First-principles data

hexagonal intermetallic ScCu2Sn3 (space group P6/mmm), fixed ScCu2Al3 cell
functional: DFT-PBEsol
remark: without LO-TO splitting
ω_max(Γ): 410 cm⁻¹

trigonal intermetallic CaAu2AgZn2 (space group P-3m1), ε_biax = -2% in the (0001) plane
functional: DFT-PBEsol
volume: 18.3 Å³/atom

orthorhombic hafnium zirconium titanium nitride HfZrTi2N4 (space group Pmmm)
functional: DFT-r2SCAN
unit cell dimension a: 3.128 Å
b-axis length: 4.413 Å
lattice constant c: 6.259 Å
mass density: 8.101 g/cm3
mean NN distance: 2.194 Å

Si7C (space group Pmm2), +2.4% uniaxial strain along [010], other dimensions held
functional: DFT-HSE06
calculated minimum direct band gap: 0.172 eV
E_strain: 7.759 meV per atom
axial stress under uniaxial loading (tensile positive): 5.830 GPa

half-Heusler HfPdSn (space group F-43m)
functional: DFT-r2SCAN
volume: 21.0 Å³/atom
experiment: volume 20.83 Å³/atom (diffraction)

trigonal silver indium gallium oxide Ag2InGaO4 (space group P-3m1)
functional: DFT-r2SCAN
remark: doubtful
frequency of the lowest Γ-point optical mode (negative values denote imaginary frequencies): 27.87 cm⁻¹

Pb3Sn2S4Se (space group R3m), -1.6% biaxial strain in the (0001) plane
functional: DFT-PBEsol
frequency of the lowest Γ-point optical mode (negative values denote imaginary frequencies): 35.74 cm⁻¹

tetragonal intermetallic Y2ZrZn (space group P4mm), fixed Sc2ZrZn cell
functional: DFT-PBEsol
ρab (phonon-limited, 300 K): 59.17 μΩ-cm
c-axis ρe-ph at room temperature: 96.94 μΩ-cm
λep: 0.958
electronic mean free path at room temperature: 2.086 nm

BeAg2TiO4 (space group I-42m)
functional: DFT-r2SCAN
calculated minimum direct band gap: 1.807 eV

tetragonal bismuth niobium oxide BiNbO4 (space group I4_1/a)
functional: AM05
volume: 13.4 Å³/atom
experiment: BiNbO4 (P-1): volume 13.55 Å³/atom (diffraction)

hexagonal calcium rhodium tin germanide CaRh3SnGe (space group P-6m2)
functional: DFT-PBEsol
maximum zone-centre phonon frequency ω_max of the modelled cell: 310.6 cm⁻¹

α-Li2O, ε_biax = +0.8% in the (110) plane
functional: AM05
volume: 8.3 Å³/atom
experiment: unstrained Li2O (Fm-3m): volume 8.18 Å³/atom (diffraction)